Computed values

In experiments on InN (wurtzite, P63mc), the bulk modulus is 139 GPa (X-ray). At the GFN1-xTB (tight binding) level, InN (indium nitride) (space group P-6m2) (remark: doubtful: the cell is unstable against strain in DFT) shows a bulk modulus K of 109 GPa.

At the PBEsol level, CdCoO3 (space group Pm-3m) shows an E_form of -0.8 eV atom⁻¹.

According to PBEsol, Al9HfTaTi (space group Fmm2) has a theoretical Eg of 0.0 eV.

At the PW91 level, CrGaMn2N (space group P4/mmm) (P4/mmm order with 33% unlike pairs) shows a magnetic moment of 0.4 μ_B/atom.

At the LDA level, ordered Hf0.75Zr0.25O2 (space group P-42m) shows a cell volume per atom of 11 A^3/atom.

In experiments on unstrained BaTiO3 (tetragonal, P4mm), the band gap is 3.3 eV. According to GLLB-SC, tetragonal barium titanate (+0.5% uniaxial strain along [100]) has a theoretical Eg of 3.8 eV.

According to PBEsol, As2Br3Ca6Cl3 (space group Pmmm) has a cell volume per atom of 28 A^3/atom.

At the RPBE level, ordered Sc0.5In0.5N (space group R-3m) shows a reciprocal of the direction-averaged inverse hole effective mass of 0.427 m0.

As measured, GaTe0.5Se0.5 (alloy, monoclinic, C2/m) has a band gap of 1.8 eV (nanostructure, photoluminescence). According to HSE06@PBE, ordered GaTe0.5Se0.5 (space group P3m1) has a theoretical minimum vertical band gap of 0.922 eV.

At the PBEsol level, Cd3S5SeZn3 (space group P3m1) (+3% uniaxial strain along [11-20], other dimensions held) shows a conduction-band effective mass of 0.12 m0.

At the PBE+U level, Be3F9MnNa (space group P-6c2) shows an a-axis length of 6.507 Å and a unit cell dimension c of 9.847 Å.

According to PBEsol, α-C2SiTi3 (+2.4% biaxial strain in the (0001) plane, other dimensions held) has an average distance from each atom to its closest neighbor of 2.222 Å, a shortest Ti–neighbor distance in the first coordination shell of 2.102 Å and a longest Ti–X distance (X = first-shell neighbor) of 2.202 Å.

According to PBEsol, CuRh2Se4 (space group Fd-3m) (+0.8% biaxial strain in the (001) plane) has a cell volume per atom of 19 A^3/atom.

At the PBE level, AlBSbTi6 (space group P-6) shows a theoretical Eg of 0.0 eV.

At the r2SCAN level, antiperovskite CFe3Zn (-0.8% biaxial strain in the (001) plane) shows a density of states N(E) averaged over approximately EF ± 0.2 eV of 0.761 states/eV per atom, a spin polarization near the Fermi level of -61.29 % and a maximum site-projected spin moment of 2.430 μB.

According to PBE, Ga3Li (space group Pm-3m) (-1.6% biaxial strain in the (111) plane) (remark: doubtful) has an average electron speed at the Fermi level of 11.65 10⁵ m/s.